Simulation summary

Task: estimate the rMGGAC result for SiSe2 (space group Ibam).
Answer: calculated smallest direct gap 2.604 eV

Q: What does HISS give for ScZn2LiSe4 (space group I-42m)?
A: The calculated smallest direct gap is 3.671 eV, the VRH shear modulus G is 17.53 GPa, the VRH Young's modulus is 47.09 GPa, the elastic stiffness constant C11 is 63.10 GPa, the elastic stiffness constant C12 is 43.13 GPa and the elastic stiffness constant C13 is 41.84 GPa.

Q: What does DFT-HSE06 give for Ba2GeSiN4 (space group I-4)?
A: The calculated smallest direct gap is 3.845 eV.

Q: What does DFT (LDA) give for RbPtO6I (space group P312)?
A: The calculated smallest direct gap is 2.039 eV.

Q: What does DFT (LDA) give for SrZnAs (space group C2/m) (on the lattice of SrZnP)?
A: The calculated smallest direct gap is 0.954 eV.

Task: estimate the RS-DDH result for SnCdPb3S5 (space group R3m) (+0.5% [0001] uniaxial strain).
Answer: calculated smallest direct gap 0.661 eV

Task: estimate the DFT-PBEsol result for TlPF6 (space group R-3) (remark: doubtful: two programs disagree under PBEsol).
Answer: calculated smallest direct gap 6.144 eV

Task: estimate the DFT-PBEsol result for ZnPtF6 (space group R-3).
Answer: calculated smallest direct gap 2.047 eV

Task: estimate the DFT-HSE06 result for ZnCdMgTeO6 (space group R3).
Answer: calculated smallest direct gap 3.569 eV and directionally averaged hole effective mass (harmonic mean) 2.556 m_e

Task: estimate the B1WC result for In5As2P3 (space group R3m).
Answer: calculated smallest direct gap 0.780 eV
In the lab, In5As2P3 (alloy, F-43m) shows a band gap of 0.93 eV (film, 4 K, photoluminescence).

Task: estimate the MVS result for In5P4As (space group Imm2).
Answer: calculated smallest direct gap 1.706 eV

Task: estimate the DFT-HSE06 result for caesium selenide (space group Fm-3m).
Answer: calculated smallest direct gap 3.175 eV

Task: estimate the HSE06+D3 result for Ga2TeS (space group P6_3mc) (under biaxial strain of +0.8% in the (0001) plane).
Answer: calculated smallest direct gap 1.499 eV, total energy per atom referenced to zero strain 1.418 meV per atom and ⟨σ∥⟩ (tension positive) 0.809 GPa

Task: estimate the PBE0-1/3 result for zinc(II) selenide.
Answer: calculated smallest direct gap 3.686 eV
When it is measured, the band gap is 2.7 eV (zincblende, 298 K).

Q: What does DFT-HSE06 give for Bi3Sr6IBr2 (space group C2/m) (under biaxial strain of +1.5% in the (001) plane)?
A: The calculated smallest direct gap is 1.336 eV, the total energy per atom referenced to zero strain is 2.549 meV per atom and the ⟨σ∥⟩ (tension positive) is 0.679 GPa.

Q: What does TM give for B2AsSb (space group P-4m2) ([100], [001] shear strain component = +4.5%)?
A: The calculated smallest direct gap is 0.672 eV.

Q: What does DFT-HSE06 give for Mg4HgS2Se3 (space group R3m)?
A: The calculated smallest direct gap is 1.700 eV.

Task: estimate the DFT-HSE06 result for AgNaCl6 (space group R-3).
Answer: calculated smallest direct gap 1.226 eV

Task: estimate the DFT-HSE06 result for Y2SrF8 (space group C2/m) (-1.5% [001] uniaxial strain, lateral dimensions fixed).
Answer: calculated smallest direct gap 9.502 eV

Task: estimate the HSE06+D3(BJ) result for SbO2F (space group Cc).
Answer: calculated smallest direct gap 3.500 eV

Q: What does MN15 give for Hg3MgS2Te2 (space group Pm) (under biaxial strain of +0.8% in the (001) plane) (remark: doubtful: the run may have ended in a false, metastable or unconverged electronic or spin state)?
A: The calculated smallest direct gap is 0.311 eV.

Q: What does DD-RSH-CAM give for thallous iodate (space group R3m)?
A: The calculated smallest direct gap is 5.072 eV.

Task: estimate the DFT-r2SCAN result for Ga3AsN2 (space group Cmc21).
Answer: calculated smallest direct gap 1.773 eV

Q: What does DD-RSH-CAM give for scandium sesquisulfide (space group R-3) (at 2 GPa)?
A: The calculated smallest direct gap is 3.193 eV.
Experiment gives Sc2S3 (Fddd) at ambient pressure a band gap of 2.78 eV.

Task: estimate the M06-SX result for RhAgS2 (space group R-3m).
Answer: calculated smallest direct gap 2.662 eV

Q: What does DFT-HSE06 give for ZnLiNaSe2 (space group P3m1)?
A: The calculated smallest direct gap is 2.249 eV.

Q: What does TPSS give for RuZrI6 (space group P31m)?
A: The calculated smallest direct gap is 1.212 eV.

Q: What does DFT-HSE06 give for CsIF2 (space group P6_3/mmc)?
A: The calculated smallest direct gap is 3.884 eV.

Q: What does PBE0-1/3 give for kesterite CZGS (under biaxial strain of +3% in the (110) plane)?
A: The calculated smallest direct gap is 3.178 eV.
In experiments on unstrained Cu2ZnGeS4 (I-4), the band gap is 2.25 eV (single crystal, spectroscopic ellipsometry at room temperature).

Q: What does HISS give for CaSr2BaTe4 (space group P2/m) (+1% equibiaxial strain in (100), other strain components zero)?
A: The calculated smallest direct gap is 2.680 eV.

Q: What does DFT-HSE06 give for MgRbH2F (space group P4/mmm) (+2.25% [110] uniaxial strain)?
A: The calculated smallest direct gap is 4.867 eV, the total energy per atom referenced to zero strain is 1.673 meV per atom and the σ (uniaxial, tension positive) is 1.693 GPa.

Q: What does GAM give for CoMnTiGe (space group F-43m) (remark: doubtful: the gap is so narrow that the bands may be crossed or inverted)?
A: The calculated smallest direct gap is 0.076 eV.